Calculations on PbCu16In8B7Se31Cl in P1 with r²SCANh yield a mean atomic volume of 21.1 Å³/atom. With r²SCAN, we obtain for TaVNiPt5 in P4/mmm a mean atomic volume of 14.7 Å³/atom. With r²SCAN, we obtain for Rb6K2Na3InAl4F24 in R3m a mean atomic volume of 14.6 Å³/atom. With r²SCAN, we obtain for Zr2Mn3Ge in P6_3/mmc a mean atomic volume of 16.8 Å³/atom. With r²SCAN+rVV10, we obtain for NaLiCd2Al2F12 in P312 a mean atomic volume of 11.8 Å³/atom. Calculations on ScSbS3 in Pnma with HSE06+D3 yield a mean atomic volume of 21.7 Å³/atom. With r²SCAN+U, we obtain for Ca5Mo4O16(AsO4) in I4_1/a a mean atomic volume of 12.8 Å³/atom. Calculations on Hf3Ru2Sn2 in I4/mmm with r²SCAN yield a mean atomic volume of 20.2 Å³/atom. Calculations on zircon-type TaBO4 with r²SCAN yield a mean atomic volume of 8.8 Å³/atom. As measured, it has a volume of 8.82 Å³/atom (diffraction). With r²SCAN, we obtain for Si7C in P-43m a mean atomic volume of 17.3 Å³/atom. Calculations on Ba3Al12S20 in Pm with r²SCAN yield a mean atomic volume of 23.2 Å³/atom. Calculations on Hf3ZrC3N in R3m with r²SCAN yield a mean atomic volume of 12.4 Å³/atom. Calculations on Mo16Ga7B16 in Pmm2 with revTPSS yield a mean atomic volume of 11.1 Å³/atom. Calculations on Hf3Be5Tl in R-3m with r²SCAN+rVV10 yield a mean atomic volume of 15.0 Å³/atom. Calculations on SrBiCuS3 in Cmcm with r²SCAN yield a mean atomic volume of 22.7 Å³/atom. Calculations on Li2GaAlSi4As8 in P-4 with r²SCAN yield a mean atomic volume of 21.6 Å³/atom.